HSE06 gives trigonal Al<sub>2</sub>ScSi<sub>2</sub>(0001) (P-3m1, trigonal) (12.3 Å thick) an electron work function of 4.11 eV.

PBEsol+DMFT predicts that Mo substituting for Ti in Ti4Co7Ge6 (Im-3m) (1 in 8) has a highest long-lived on-site d-electron moment in the paramagnetic (PM) phase of 0.437 μB and a largest instantaneous d-shell moment m<sub>inst</sub> of 1.829 μB.

PBEsol gives tetragonal Ru<sub>5</sub>Sc<sub>4</sub>W(1 1 0) (P4/mmm, tetragonal) (6.6 Å thick) an electron work function of 4.36 eV.

mBEEF gives a neutral Na monovacancy (VNa) in tetragonal H<sub>4</sub>Na<sub>2</sub>Ni (I4/mmm, tetragonal) (35-site supercell) a density of electronic states g(E) within roughly 0.4 eV on either side of the Fermi level of 0.138 states/eV per atom.

PBEsol gives monoclinic AgCo<sub>4</sub>Nb<sub>3</sub> (C2/m, monoclinic) an a of 7.398 Å, a b-axis length of 4.271 Å, a lattice parameter c of 7.367 Å, a mass density of 9.423 g/cm3, an average distance from each atom to its closest neighbor of 2.496 Å and an average distance from Nb to its 8 nearest neighbors of 2.591 Å.

r2SCAN predicts that In substituting for Ge (next to 2 Ge and 2 Si) in Ge2Si (Cm) (1 in 24) has an a of 6.846 Å, a b-axis length of 11.81 Å, a lattice parameter c of 6.544 Å, an average distance from the dopant site to its 4 nearest neighbors of 2.549 Å and a volume change per atom of 1.328 %.

HSE06 gives rhombohedral Mo<sub>6</sub>Ta(11-20) (R-3, rhombohedral) (17.6 Å thick) (remark: doubtful: it includes the strain energy of another functional's geometry) a surface energy per unit area of 3.51 J/m².

HSE06 predicts that Fe substituting for Co (FeCo) in tetragonal CCoLa<sub>2</sub>Mg (P4/mmm, tetragonal) (on 1 of 6 sublattice sites) has a ΔE<sub>sub</sub> of 0.81 eV.

HSE06 predicts that cubic Cr<sub>3</sub>W(1 1 0) (Fm-3m, cubic) (8.2 Å thick) has an electron work function of 4.84 eV.

PBEsol predicts that tetragonal Ir<sub>4</sub>SiZn<sub>3</sub> (I4/mmm, tetragonal) has a density of electronic states g(E) within roughly 0.4 eV on either side of the Fermi level of 0.317 states/eV per atom.

r2SCAN gives Hf3ZrZn2In5 (Pm) an enthalpy of formation of -0.29 eV atom⁻¹.

r²SCAN+D3(BJ) predicts that monoclinic GeIn<sub>4</sub>Pb<sub>3</sub>Te<sub>4</sub> (Pm, monoclinic) has a computed energy gap of 0.00 eV.

EV93 gives CuAu-type CuInS<sub>2</sub> a computed largest gap near E<sub>F</sub> of 0.447 eV and a computed highest occupied to lowest unoccupied eigenvalue gap of 0.447 eV. When CuInS2 (I-42d) is measured, the band gap is 1.5 eV (optical absorption and thermoreflectance).

HSE06 gives hexagonal ClCoHO(11-20) (P6<sub>3</sub>mc, hexagonal) (8.2 Å thick) an E<sub>vac</sub> − E<sub>VBM</sub> of 7.52 eV.

HSE06 predicts that Br substituting for I (next to 2 Mg and 1 Sr) in a sheet of SrMg2I6 (1 in 18) has a ΔE<sub>sub</sub> of -0.54 eV.

r2SCAN predicts that tetragonal Al<sub>4</sub>Cu<sub>5</sub>(1 1 0) (I4/mmm, tetragonal) (5.6 Å thick) has an average distance from each atom to its closest neighbor of 2.513 Å, a film thickness measured between the outermost atomic centers of 3.550 Å and a shortest interatomic distance of 2.504 Å.

HSE06 gives tetragonal H<sub>4</sub>K<sub>2</sub>Mg(0 0 1) (I4/mmm, tetragonal) (20.1 Å thick) an E<sub>vac</sub> − E<sub>VBM</sub> of 4.18 eV.

HSE06 gives CoAg7 (Fmmm) a density of electronic states g(E) within roughly 0.4 eV on either side of the Fermi level of 0.238 states/eV per atom, a spin polarization ratio near the Fermi energy of -4.26 % and a maximum spin magnetic moment on a single atom of 2.053 μB.

WC predicts that the (100) surface of Y2NBi (P4/nmm) (11.3 Å film) (remark: doubtful: it includes the strain energy of another functional's geometry) has a surface energy per unit area of 1.13 J/m².

PBEsol gives BeZn2Te2Se (Cm) a bulk elastic modulus of 57 GPa.

r2SCAN predicts that CdHg2Zn2Se5 (I-4m2) has a computed energy gap of 0.44 eV.

PBEsol gives tetragonal AgBaFSe(1 0 0) (P4/nmm, tetragonal) (4.3 Å thick) a surface energy per unit area of 0.57 J/m².

PET-MAD-S 1.6 (machine-learned potential) gives Zr substituting for W (ZrW) in tetragonal GaRh<sub>9</sub>W<sub>2</sub> (P4/mmm, tetragonal) (on 1 of 8 sublattice sites) a ΔE<sub>sub</sub> of -2.07 eV.

r2SCAN gives hexagonal CLa<sub>3</sub>Sb (P6<sub>3</sub>/mmc, hexagonal) an a of 7.095 Å, a lattice parameter c of 6.254 Å, a mass density of 6.706 g/cm3, an average distance from each atom to its closest neighbor of 2.753 Å and a shortest interatomic distance of 2.554 Å.

v2-sregTM gives tetragonal AlCu<sub>2</sub>LaMg (I-4m2, tetragonal) a density of electronic states g(E) within roughly 0.4 eV on either side of the Fermi level of 0.762 states/eV per atom.

HSE06 predicts that monoclinic S<sub>3</sub>Te<sub>5</sub>W<sub>4</sub> (Cm, monoclinic) (remark: doubtful) has an effective mass of electrons of 0.52 m_e.

LDA gives Rb substituting for Ba (RbBa) in tetragonal BaSSe<sub>2</sub> (P-42<sub>1</sub>m, tetragonal) (on 1 of 8 sublattice sites) (remark: doubtful: it includes the strain energy of another functional's geometry) a ΔE<sub>sub</sub> of 2.93 eV.

r²SCAN+rVV10 predicts that tetragonal Al<sub>5</sub>IrNiRu<sub>3</sub> (P4mm, tetragonal) has a density of electronic states g(E) within roughly 0.4 eV on either side of the Fermi level of 0.465 states/eV per atom.

HSE06 predicts that the (010) surface of CaMg2Ir (Cmcm) (10.2 Å film) has an electron work function of 2.56 eV.

HSE06 predicts that Cu substituting for Ir (CuIr) in orthorhombic BIr (Cmcm, orthorhombic) (on 1 of 16 sublattice sites) has a density of electronic states g(E) within roughly 0.4 eV on either side of the Fermi level of 0.128 states/eV per atom.

r²SCAN+D3(BJ)-ATM gives F substituting for O (FO) (site 1 of 2) in tetragonal Bi<sub>2</sub>MgO<sub>6</sub> (P4<sub>2</sub>/mnm, tetragonal) (on 1 of 24 sublattice sites) a computed highest occupied to lowest unoccupied eigenvalue gap of 0.000 eV.

r2SCAN predicts that monoclinic Mo<sub>4</sub>Nb<sub>3</sub>W<sub>4</sub> (C2/m, monoclinic) has an a of 28.77 Å, a b-axis length of 4.509 Å, a lattice parameter c of 2.766 Å, a mass density of 12.96 g/cm3, an average distance from each atom to its closest neighbor of 2.741 Å and a β (conventional cell) of 93.77 deg.